Computed values

LiCuP<sub>2</sub>S<sub>6</sub> (P4<sub>2</sub>/m); HSE06 hybrid DFT; calculated band gap 2.45 eV
Ce<sub>3</sub>Ni<sub>3</sub>Sb<sub>4</sub> (I-43d); HSE06 hybrid DFT; calculated band gap 0.87 eV
Ba<sub>2</sub>Nd<sub>2</sub>Fe<sub>4</sub>O<sub>11</sub> (Cmmm); r²SCAN+U (remark: 4f levels left out); calculated band gap 2.33 eV
SrYPt2 (Pmmn); r2SCAN meta-GGA; calculated band gap 0.00 eV
HfSnSe<sub>4</sub> (Pmc2<sub>1</sub>); HSE06 hybrid DFT; calculated band gap 0.21 eV
NaBaAgSiO<sub>4</sub> (P-42c); r2SCAN meta-GGA; calculated band gap 2.10 eV
YAg<sub>3</sub>Te<sub>3</sub> (R-3); DD-r²SCANH with spin-orbit coupling; calculated band gap 1.64 eV
FeGaBSe4 (I-4); HSE06 hybrid DFT; calculated band gap 2.34 eV
HgI2 (Ibam); HSE06+D3; calculated band gap 2.15 eV [measured: HgI2 (tetragonal, P42/nmc): band gap = 2.13 eV (300 K, direct)]
AgInSeS (I2<sub>1</sub>2<sub>1</sub>2<sub>1</sub>); r²SCAN+rVV10; calculated band gap 0.61 eV
chalcopyrite CuInTe<sub>2</sub>; HSE06 hybrid DFT; calculated band gap 0.97 eV [measured: band gap = 0.95 eV]
TaVO5 (Pnma); HSE06 hybrid DFT; calculated band gap 3.55 eV
Mg3Se2S (I-4m2); DD-r²SCANH with spin-orbit coupling; calculated band gap 4.72 eV
La<sub>3</sub>CdAlS<sub>7</sub> (P6<sub>3</sub>); HSE06 hybrid DFT; calculated band gap 3.28 eV
Y<sub>2</sub>CClF (P321); r²SCAN+rVV10; calculated band gap 1.32 eV
LaC2 (I4/mcm); r2SCAN meta-GGA; calculated band gap 0.00 eV [measured: LaC2 (tI6 (CaC2 type), I4/mmm): band gap = 0 eV (a metal, no gap)]
SrTaOF5 (Pmmn); DD-RSH-CAM with spin-orbit coupling; calculated band gap 8.56 eV
TlAl<sub>3</sub>Mo<sub>3</sub>O<sub>11</sub> (P6<sub>3</sub>mc); HSE06 hybrid DFT; calculated band gap 1.86 eV
BaSr<sub>2</sub>BiI<sub>3</sub> (P4/mmm); HSE06 hybrid DFT; calculated band gap 1.39 eV
Sc<sub>2</sub>HfN<sub>3</sub> (I4/mmm); LAK; calculated band gap 0.00 eV
LiMg<sub>2</sub>InTe<sub>4</sub> (I-4); HSE06+D3; calculated band gap 2.56 eV
Na<sub>3</sub>VSe<sub>4</sub> (P2<sub>1</sub>2<sub>1</sub>2<sub>1</sub>); r²SCAN+rVV10; calculated band gap 1.28 eV
Nd<sub>2</sub>Se<sub>2</sub>S (Pnma); HSE06 hybrid DFT (remark: 4f levels left out); calculated band gap 1.07 eV
Ag<sub>2</sub>GeO<sub>3</sub> (P2<sub>1</sub>2<sub>1</sub>2<sub>1</sub>); DD-r²SCANH with spin-orbit coupling; calculated band gap 1.75 eV [measured: Ag2GeO3 (phase not stated): band gap = 1.8 eV]